Q: What does HSEsol give for a Zn5Se4Te(100) slab in I-4m2 (film thickness 8.1 Å)?
A: The calculated E_gap is 2.54 eV.

Task: estimate the HSE06@PBE result for Ge3SeS5 in C2.
Answer: calculated E_gap 3.08 eV

Task: estimate the revPBE+D3(BJ) result for a PbGeO4(010) slab in Cmmm (film thickness 13.7 Å) (remark: doubtful: the gap is so narrow that the bands may be crossed or inverted).
Answer: calculated E_gap 0.09 eV

In the lab, CaTiO3 (Pnma) shows a band gap of 3.49 eV.
Q: What does HSEsol give for cubic calcium titanium trioxide?
A: The calculated E_gap is 3.36 eV.

When Cu2ZnSnSe4 (I-4) is measured, the band gap is 1.0 eV (direct).
Q: What does BLYP give for kesterite copper zinc tin selenide?
A: The calculated E_gap is 0.00 eV.

Task: estimate the LDA result for the (11-20) surface of CoCu in P-6m2 (8.6 Å film).
Answer: calculated E_gap 0.00 eV

In experiments on YN (Fm-3m), the band gap is 1.5 eV.
Task: estimate the HSE06@PBE result for rock-salt YN in Fm-3m.
Answer: calculated E_gap 1.28 eV

In the lab, bulk ZrTiO4 (alloy, Pbcn) shows a band gap of 3.65 eV (diffuse reflectance at room temperature).
Q: What does PBEsol give for the (100) surface plane of zirconium titanate (ZrTiO4) in Pmn2_1 (film thickness 7.8 Å)?
A: The calculated E_gap is 3.88 eV.

Task: estimate the PBEsol0 result for Ga3InNAs3 in Pmm2.
Answer: calculated E_gap 0.60 eV

Q: What does PBEsol give for a Pb2CGe(11-20) slab in R3m (film thickness 6.6 Å)?
A: The calculated E_gap is 0.00 eV.

Q: What does PBE give for the (110) surface plane of tungsten diarsenide (WAs2) in C2/m (film thickness 9.3 Å)?
A: The calculated E_gap is 0.00 eV.

Q: What does LDA give for a Pt2Mo-type Ni2V(010) slab (film thickness 8.9 Å)?
A: The calculated E_gap is 0.00 eV.